First-principles data

PBE0@PBE run on 1T-HfSe2 (P-3m1), sheet, 4 layers finished: calculated bandgap energy = 2.0 eV [experiment: bulk HfSe2 (P-3m1): band gap = 1.1 eV]
HSE run on NbTa₄CN₄ (No. 156), Sb incorporated on the Nb sublattice (SbNb), 1 out of 4 finished: electronic density of states near the Fermi level (within about 0.4 eV) = 0.224 states/eV per atom
r²SCAN run on ZnHgCdS₃ (No. 25), neutral Zn-on-S antisite defect (ZnS) (next to 1 Cd, 2 Hg and 1 Zn), periodic cell with 24 atoms finished: avg. 1NN radial relaxation around the defect (+ outward, − inward) = 0.012 Å, maximum host-atom displacement = 0.576 Å
HSE run on Ga5NAs4 (Imm2), (100) surface, 7.7 Å film finished: calculated lowest direct band-gap energy E_dir = 2.047 eV
r2SCAN+rVV10 run on Ni₂Ta₃(110) surface (No. 139), 4.5 Å thick finished: electronic density of states near the Fermi level (within about 0.2 eV) = 1.161 states/eV per atom
TASK run on Zn₂HgS₂Se (No. 160), As incorporated on the S sublattice (AsS) (next to 4 Zn), 1 out of 8 (remark: doubtful: the moment doesn't fit the electron count, so bands are partly filled on this k-mesh) finished: M_tot per cell = 0.555 μ_B, maximum atom-resolved spin moment = 0.056 μ_B
GAM run on Zn₂Rh₄TiMg (No. 123), neutral vacant Zn site (VZn) (site 2 of 2), vs. pure elements, 32 atoms/cell (remark: doubtful: it includes the strain energy of another functional's geometry) finished: defect formation energy = 3.3 eV
PBEsol+DMFT run on CoPtGe (No. 156) finished: maximum dynamically screened moment of a d shell in the paramagnetic state = 0.404 μ_B, maximum short-time (τ = 0) d-shell moment = 1.460 μ_B
r2SCAN+D3(BJ)-ATM run on chalcopyrite GaCuSe₂ (No. 122), Ta incorporated on the Ga sublattice (TaGa), 1 out of 10 (remark: doubtful: it includes the strain energy of another functional's geometry) finished: substitutional energy = 1.7 eV
GGA-PBEsol run on Zn₈Zr₃Sc (No. 156), Ta incorporated on the Zr sublattice (TaZr) (next to 12 Zn and 4 Zr), 1 out of 9 finished: substitutional energy = 0.7 eV
HSE run on In₂Pd₄La, (101)-oriented slab, around 9 Å in thickness, indices relative to the ordered structure's axes finished: electronic density of states near the Fermi level (within about 0.2 eV) = 0.347 states/eV per atom
HSE run on GaCd₂CuS₄ (No. 8), Sn incorporated on the Ga sublattice (SnGa), 1 out of 4 (remark: doubtful: a missing or small moment may come from starting with too little spin, or none) finished: calculated energy gap between occupied and unoccupied states = 0.000 eV, M_tot per cell = 0.000 μ_B, maximum atom-resolved spin moment = 0.000 μ_B
HSE run on SrPdSb, (11-20) film, about 9 Å thick (on the ordered crystal's own axes) finished: calculated bandgap energy = 0.0 eV
r2SCAN+D3(BJ) run on GaBa₄Ge₇ (No. 187) (remark: doubtful: it includes the strain energy of another functional's geometry) finished: mixing energy relative to BaGa₂ and BaGe₂ in the P6/mmm structure = -15.65 meV atom⁻¹
mBEEF run on Al₃Ta₄ (No. 191), W incorporated on the Ta sublattice (WTa) (8-fold site), 1 out of 16 finished: electronic density of states near the Fermi level (within about 0.4 eV) = 0.743 states/eV per atom
GGA-PBEsol run on RuCuAl4 (P4/mmm) (remark: doubtful: the k-mesh, or the interpolation on it, may be too coarse) finished: electronic density of states near the Fermi level (within about 0.2 eV) = 0.463 states/eV per atom
HSE run on Ti2ZnN (P63/mmc), As substituting for N, 1 in 8 finished: electronic density of states near the Fermi level (within about 0.4 eV) = 0.390 states/eV per atom
optB86b-vdW run on W₃NbSe₇Te (No. 156), neutral vacant Se site (VSe) (site 4 of 7), vs. pure elements, 48 atoms/cell (remark: doubtful: it includes the strain energy of another functional's geometry) finished: defect formation energy = 2.5 eV
GGA-PBEsol run on Zn₄MgSe₄Te (No. 44) (remark: without LO-TO splitting) finished: maximum zone-center phonon frequency (no LO-TO splitting) = 321 cm-1
MACE-MPA-0 (machine-learned potential) run on CaGa2AsPO7 (R3) finished: average volume per atom = 16 Å^3/atom
MVS run on Ga₃InPb₂O₈ (No. 166) finished: calculated bandgap energy = 1.9 eV
GGA-PBEsol run on CdNa₄As₂ (No. 166), neutral vacant Na site (VNa) (9-fold site), periodic cell with 28 atoms (remark: doubtful) finished: M_tot per cell = 0.255 μ_B, maximum atom-resolved spin moment = 0.027 μ_B
HSE run on K4CdP2 (R-3m) finished: calculated bandgap energy = 1.4 eV
MS1 run on BaSr2Ca3 (P4/mmm), Y substituting for Sr, 1 in 8 (remark: doubtful: it includes the strain energy of another functional's geometry) finished: substitutional energy = 0.6 eV
r2SCAN+rVV10 run on Sn₃ZrS₈ (No. 156) (remark: doubtful: it includes the strain energy of another functional's geometry) finished: enthalpy of formation = -0.9 eV/atom
optB86b-vdW run on CdLiAgSiSe₂S₂ (No. 1) finished: calculated bandgap energy = 1.3 eV
SG4 run on Zn₃CdO₄ (No. 4) finished: calculated largest gap near E_F = 0.331 eV, calculated energy gap between occupied and unoccupied states = 0.331 eV [experiment: Zn3CdO4 (alloy, P63mc): band gap = 2.46 eV (film, near-band-edge luminescence)]
GGA-PBEsol run on InZnNO (No. 29) finished: enthalpy of formation = -0.7 eV/atom
HSE run on HgCu₂GeS₂Te₂ (No. 42) (remark: doubtful) finished: calculated lowest direct band-gap energy E_dir = 0.479 eV
BEEF-vdW run on Mo₄S₅Te₃ (No. 6) finished: calculated largest gap near E_F = 0.744 eV, calculated energy gap between occupied and unoccupied states = 0.744 eV
r²SCAN run on Hf₂Ge(100) surface (No. 140), 13.1 Å thick finished: average distance from each atom to its closest neighbor = 2.741 Å, geometric slab thickness excluding atomic radii = 11.57 Å, separation of the closest pair of atoms = 2.647 Å
r²SCAN run on Hf₂ZrSeS₅ (No. 8) finished: directional harmonic mean hole mass ⟨1/m_h*⟩⁻¹ = 0.756 m0